Calculated properties

Formula, Symmetry, Functional, Volume [Å³ per atom], experiment
B4TeSe3S4, P1, PET-MAD-S 1.6+D3(BJ) (machine-learned potential), 24, -
Ti2W3, R-3m, PBEsol, 16, -
NiPd7Cu4Sn4, P-43m, PBEsol, 15, -
Cd2Zn2S3Se, R3m, HSE06, 23, -
Bi5SbTe2S7, Cm, r2SCAN+D3(BJ), 28, -
CaMg5P4, P-3m1, HSE06, 20, -
Zn3CdTa2N6, C2, PET-OMAD-S (machine-learned potential), 12, -
Au4Cu2Zn3, C2/m, vdW-DF3-opt1, 15, -
Sn3GeS4Se2Te2, Cm, rev-vdW-DF2, 26, -
SnGeSi6, P-42m, PBEsol, 22, -
LaCN2F, P21/m, optPBE-vdW, 14, -
scandium monotelluride (ScTe), P63/mmc, SevenNet-l3i5 (machine-learned potential), 26, "volume 24.71 Å³/atom (293 K, diffraction)"
Y4Mn3Re3Ni2Si8, I-42m, r²SCAN, 16, -
Ti3VN4, Cmmm, MACE-MPA-0 (machine-learned potential), 9, -
sphalerite (zinc monosulfide), -, PET-OMAD-S (machine-learned potential), 19, volume 19.78 Å³/atom (diffraction)
Cs2MoOCl5, I4mm, r²SCAN, 30, -
Rh4InAl3, P4/mmm, r²SCAN, 14, -
Hf4Zr2CoBi2, Amm2, r2SCAN+rVV10, 21, -
sodium scandium pyrophosphate (NaScP2O7), C2, r²SCAN, 12, "NaScP2O7 (P21/c): volume 13.09 Å³/atom (293 K, diffraction)"
V5MoRu2C2N2, C2, SevenNet-l3i5 (machine-learned potential), 11, -
Cu9Al2In, Immm, PET-OMat-S (machine-learned potential), 13, -
MgAg2SiTe4, I-42m, r²SCAN, 31, -
InGa2BAs4, Cm, HSE06, 22, -
Ni2CuIn2, P3m1, SevenNet-0 (machine-learned potential), 16, -